GW (G₀W₀@PBE) run on Zn2SSe (P3m1) finished: theoretical Eg (direct) = 2.673 eV
r2SCAN+D3(BJ) run on C₁₄H₄Te₁₂ (#2), P = 1.5 GPa (remark: doubtful: the gap is so narrow that the bands may be crossed or inverted) finished: theoretical Eg (direct) = 0.443 eV
DSH run on Bi2 O1 Sr5 Te1 (#123), at the lattice parameters of Sr₅Bi₂OSe finished: theoretical Eg (direct) = 1.354 eV
r2SCAN+D3(BJ) run on ZrTiSe2S2 (P2/m), -0.75% biaxial strain in the (100) plane finished: theoretical Eg (direct) = 0.379 eV
HSE06 run on ordered Mg₀.₈Zn₀.₂Se₀.₂Te₀.₈ (#8), (001) biaxial strain, ε = +0.75% finished: theoretical Eg (direct) = 2.852 eV, total energy per atom referenced to zero strain = 0.611 meV atom⁻¹, average in-plane stress (tensile positive) = 0.416 GPa
HSE06 run on La1 Lu2 O7 Ta1 (#63), (001) biaxial strain, ε = +1.5% finished: theoretical Eg (direct) = 5.283 eV, median energy of optical excitations = 10.39 eV
optB88-vdW run on B7 N1 P6 (#119) finished: theoretical Eg (direct) = 0.762 eV
GW (G₀W₀@HSE06) run on Al1 As2 Ga2 P1 (#44) finished: theoretical Eg (direct) = 2.516 eV
GW (G₀W₀@r2SCAN) run on Cd1 Mg1 O6 Zn4 (#143), (0001) biaxial strain, ε = -3% finished: theoretical Eg (direct) = 2.443 eV
rev-vdW-DF2 run on 3R-indium monoselenide, +2.4% biaxial strain parallel to (101̄0), zero out-of-plane strain (remark: doubtful: the gap is so narrow that the bands may be crossed or inverted) finished: theoretical Eg (direct) = 0.109 eV [experiment: unstrained InSe (rhombohedral, R3m): smallest direct gap = 1.35 eV]
PBE0-1/3 run on NaScAs2O7 (C2), +2% biaxial strain in the (001) plane, other dimensions held finished: theoretical Eg (direct) = 7.266 eV
HSE06 run on Ag1 Cu1 Se4 Y2 (#6), (001) biaxial strain, ε = +1.2% finished: theoretical Eg (direct) = 2.356 eV
HSE06 run on Bi1 F6 Tl1 (#225), under uniaxial strain of +2.4% in the [001] direction finished: theoretical Eg (direct) = 4.296 eV, hole conductivity effective mass (directional harmonic mean) = 0.691 m0, total energy per atom referenced to zero strain = 5.937 meV atom⁻¹, axial stress under uniaxial loading (tensile positive) = 3.863 GPa
LDA run on C6H3F3 (C2/c), at 2 GPa finished: theoretical Eg (direct) = 4.413 eV
HSE06 run on θ-alumina, shear strain of +1.12% between the [100] and [010] directions finished: theoretical Eg (direct) = 6.890 eV, hole conductivity effective mass (directional harmonic mean) = 4.196 m0, total energy per atom referenced to zero strain = 0.463 meV atom⁻¹, σ_shear = 1.482 GPa [experiment: unstrained Al2O3 (sapphire, R-3c): band gap = 9.0 eV (300 K)]
LDA run on silver indium sulfide (AgInS₂) (#33) finished: theoretical Eg (direct) = 0.317 eV [experiment: band gap = 1.98 eV (300 K, polarized electroreflectance)]